At the HSE06 level, Na₂AgCl₃ (space group I4/mmm, No. 139) shows a calculated energy band gap of 3.49 eV.

At the HSE06 level, a (100)-oriented ordered Mg₀.₄Hg₀.₂Zn₀.₄Te surface (space group Imm2, No. 44) (4.4 Å thick layer) shows a calculated energy band gap of 3.00 eV.

According to PBEsol, a (112̄0)-oriented CsPbTlBr₆ surface (space group P312, No. 149) (11.3 Å thick layer) has a calculated energy band gap of 1.49 eV.

According to WC, MoRh₃Al₂ (space group P4/mmm, No. 123) has a calculated energy band gap of 0.00 eV.

At the HSE06 level, a (112̄0)-oriented CoPt₂Pd surface (space group R3̄m, No. 166) (8.1 Å thick layer) shows a calculated energy band gap of 0.00 eV.

According to PBEsol+DMFT, MnFe₃Co₂SnSi (space group P4̄m2, No. 115) has a calculated energy band gap of 0.00 eV.

At the vdW-DF2 level, LiYPtGe (space group F4̄3m, No. 216) shows a calculated energy band gap of 0.53 eV.

According to Hartree-Fock, In8Ge2Sb4SeS (space group Amm2) has a calculated energy band gap of 5.36 eV.

At the MS1 level, a (110) film of Sr5MgIn4 (about 9 Å thick, with Hg for the outermost In) shows a calculated energy band gap of 0.00 eV.

According to r2SCAN, Ga₄B₂P₄SbAs (space group C222, No. 21) has a calculated energy band gap of 0.38 eV.

At the HSE06 level, Ta₂NbRu₃GeSi₂ (space group Amm2, No. 38) shows a calculated energy band gap of 0.00 eV.

At the HSE06 level, a (112̄0)-oriented MgY₂CoO₆ surface (space group R3̄, No. 148) (10.8 Å thick layer) shows a calculated energy band gap of 2.46 eV.

At the HSE06 level, a (110)-oriented MgMnAu₂ surface (space group Fm3̄m, No. 225) (9.0 Å thick layer) shows a calculated energy band gap of 0.00 eV.

At the HSEsol level, a (100)-oriented SrRhGa₃ surface (space group I4mm, No. 107) (8.7 Å thick layer) shows a calculated energy band gap of 0.00 eV.

According to vdW-DF-cx, the (010) surface of NbWPd2Si2 (space group P21/m) (5.5 Å film) has a calculated energy band gap of 0.00 eV.

In the lab, bulk CuWO4 (triclinic, wolframite-related, P-1) shows a band gap of 2.3 eV (300 K, optical absorption). According to HISS, a (110)-oriented triclinic copper tungstate surface (6.9 Å thick layer) (remark: not the ground state) has a calculated energy band gap of 3.84 eV.

Experimentally, In0.8Ga0.2As (alloy, zinc blende, F-43m) has a band gap of 0.55 eV (film, 77 K, photoluminescence). At the HISS level, the (100) surface of In4GaAs5 (space group I-4) (9.5 Å film) shows a calculated energy band gap of 1.43 eV.

At the HSE06 level, TaW₅Mo₆ (space group Immm, No. 71) shows a calculated energy band gap of 0.00 eV.

At the HSE12 level, Sc2Zr2O7 (space group C2/m) shows a calculated energy band gap of 6.50 eV.

At the HSE06+D3(BJ) level, Zr2SSe3 (space group Pmn21) shows a calculated energy band gap of 1.21 eV.

At the HSE06 level, a (001)-oriented ZrTi₂V₂N₅ surface (space group I4/mmm, No. 139) (10.6 Å thick layer) shows a calculated energy band gap of 0.00 eV.

According to HSE06, Hf₃ScZn₂Al₆ (space group R3m, No. 160) has a calculated energy band gap of 0.00 eV.

At the r2SCAN level, strontium pyrophosphate (Sr₂P₂O₇) (space group C2/m, No. 12) shows a calculated energy band gap of 5.56 eV.

At the r2SCAN level, a (100)-oriented SrCa₂Cu₉ surface (space group C2/m, No. 12) (4.2 Å thick layer) shows a calculated energy band gap of 0.00 eV.